First-principles data

| Formula | Symmetry | Case | observed | Theory | Calculated bandgap energy [eV] |
|---|---|---|---|---|---|
| Al₃CuPt₄(100) surface | Fmmm, orthorhombic | 7.9 Å thick layer | - | r2SCAN | 0.0 |
| Sn₂Au₂PdSb₂(110) surface | C2/m, monoclinic | 11.8 Å thick layer | - | HSE06 | 0.0 |
| RhPdAgIn | F-43m | (110) surface, 9.0 Å film | - | PBEsol | 0.0 |
| Ag₂RuV(101) surface | P4/nmm, tetragonal | 8.6 Å thick layer | - | r²SCAN+SOC | 0.0 |
| HgS | P4₂/mnm, tetragonal | - | HgS (α (cinnabar, hexagonal), P3121): band gap = 2.0 eV | HSEsol+SOC | 0.4 |
| SnMgP | R3̄m, rhombohedral | - | - | rVV10 | 0.0 |
| CaMg2AsSb | P3m1 | (11-20) surface, 9.0 Å film | - | HSE06 | 1.7 |
| PbGe₂Si₅ | Fmm2, orthorhombic | - | - | B3LYP | 1.4 |
| Sr₆S₅Se(010) surface | C2/m, monoclinic | 19.1 Å thick layer | - | HSE06 | 3.0 |
| L12 TiAl3 | Pm-3m | (111) surface, 6.8 Å film | bulk TiAl3 (phase not stated): band gap = 0 eV (metallic, no gap) | rev-vdW-DF2 | 0.0 |
| GaTe | R3̄m, rhombohedral | two-dimensional crystal, 1 layer thick | GaTe (C2/m): band gap = 1.67 eV (nanostructure, 4 layers, room-temperature photoluminescence peak) | HSE06+D3 | 2.2 |
| Au3SbBi2 | Cmcm | (100) surface, 6.8 Å film | - | AM05 | 0.0 |